Computed values

PBE+D3(BJ) run on VPtSSe3 (space group P3m1), +1.6% biaxial strain in the (0001) plane, other dimensions held finished: net magnetization = 0.20 μB per atom
DFT (PBE) run on Fe8Ni15C6 (space group Fm-3m) finished: net magnetization = 0.65 μB per atom
DFT (PBEsol) run on Co3Pd (space group Pmmm) finished: net magnetization = 1.37 μB per atom
DFT (PBEsol) run on CdCrSe2 (space group R3m) finished: net magnetization = 1.00 μB per atom
DFT (PBEsol) run on Cu2CdZnO4 (space group Cm) finished: net magnetization = 0.08 μB per atom
DFT (PBE) run on SmSbTe (space group P4/nmm), (110)-plane biaxial strain: +3% finished: net magnetization = 1.82 μB per atom
DFT (PBE) run on KNi4Ga2 (space group I4/mcm) finished: net magnetization = 0.00 μB per atom
DFT (PBEsol) run on Ti2Cl3Br3, ultrathin sheet, under an in-plane biaxial strain of +0.5% finished: net magnetization = 0.25 μB per atom
DFT (r2SCAN) run on WCr3O8 (space group Pm) finished: net magnetization = 0.64 μB per atom
DFT (PBE) run on FeCo3 (space group P4/mmm) finished: net magnetization = 1.80 μB per atom
BLYP run on MnCoNi2 (space group Pmmm) finished: net magnetization = 1.53 μB per atom
DFT (PBE) run on copper manganese tin sulfide (space group I-42m), lattice fixed to that of Cu2MnSnSe4 finished: net magnetization = 0.61 μB per atom; vs experiment: unstrained Cu2MnSnS4 (I-42m): saturation moment per atom 0.5875 μB (in a saturating field, 1.4 K, vibrating-sample magnetometry)
DFT-LDA run on La2CoCuSb4 (space group P-4m2) finished: net magnetization = 0.08 μB per atom
DFT-LDA run on CoAgAl2 (space group P4/mmm), alternating spin-up and spin-down (110) planes finished: net magnetization = 0.00 μB per atom
RPBE run on Y2MnIrPb2 (space group P-4m2), lattice fixed to that of Y2MnCoPb2 finished: net magnetization = 0.67 μB per atom
hybrid DFT (HSE06) run on Li2CoTiO4 (space group P1), Cm order finished: net magnetization = 0.38 μB per atom